CuCd(SeO3)2 (P2_1/c) | PBE+D3 | ΔH_f -0.8 eV atom⁻¹
B4C (Cm) | HSEsol | polycrystalline shear modulus G 214 GPa | tensile modulus (isotropic) 502 GPa | aggregate Poisson's ratio 0.173; vs expt.: B4C (R-3m): shear modulus 197.3 GPa (ceramic, 298 K, ultrasonic), Poisson's ratio 0.164 (polycrystal, from ultrasonic wave speeds); B4C (rhombohedral, R-3m): Young's modulus 448 GPa
Ag2In2GeSe6 (Cc), geometry optimized at the r²SCAN+rVV10 level | G0W0 from HSE06 | calculated E_g^dir 1.73 eV; vs expt.: optical gap 1.59 eV (single crystal, 200 K)
orthorhombic LaFeO3 (Pnma) | HSE06+D3 | a 5.530 Å | b lattice parameter 7.784 Å | c 5.499 Å; vs expt.: a = 3.92 Å (perovskite, on the paper's own axes)
OsO4 (C2/c) | optB86b-vdW | a 9.375 Å | b lattice parameter 4.453 Å | c 8.541 Å | lattice angle β 116.58 °
orthorhombic YFeO3 (Pnma) | r2SCAN | Fe spin moment 3.80 μ_B
B1 YS | vdW-DF2 | bulk elastic modulus 83 GPa; vs expt.: bulk modulus 96.95 GPa
hübnerite (MnWO4) | BLYP | C33 241 GPa | C44 49.9 GPa | C66 18.1 GPa
EuO (Fm-3m) | vdW-DF-cx | mean atomic volume 15 Å^3/atom; vs expt.: volume 17.01 Å³/atom (diffraction)
Ge | rev-vdW-DF2 | bulk elastic modulus 61 GPa; vs expt.: bulk modulus 77.2 GPa (isothermal)
ZrIrSn (P-62c) | PBE0 | mean atomic volume 19 Å^3/atom; vs expt.: ZrIrSn (P-62m): volume 18.88 Å³/atom (diffraction)
La3LuSe6 (Pnnm) | optB88-vdW | mean atomic volume 27 Å^3/atom; vs expt.: volume 26.68 Å³/atom (193 K, diffraction)
CdGeP2 chalcopyrite, at the r2SCAN geometry | G0W0 from r2SCAN | calculated band gap E_g 1.7 eV; vs expt.: band gap 1.8 eV (chalcopyrite, 298 K)
Ta4AlC3 (P6_3/mmc) | PBE0 | polycrystalline shear modulus G 165 GPa | tensile modulus (isotropic) 408 GPa | aggregate Poisson's ratio 0.238 | C11 508 GPa | C12 153 GPa | C13 136 GPa; vs expt.: shear modulus 132 GPa, Young's modulus 324 GPa (β, 413 MAX phase), Poisson's ratio 0.23 (β)
orthorhombic LuFeO3 | B3LYP | calculated E_g^dir 3.57 eV; vs expt.: band gap 2.06 eV (orthorhombic perovskite, powder, UV-vis absorbance)
rock-salt LaSe | PET-MAD (a learned potential that was trained on r2SCAN), at its own relaxed structure and not DFT's | mean atomic volume 28 Å^3/atom; vs expt.: volume 27.60 Å³/atom (diffraction)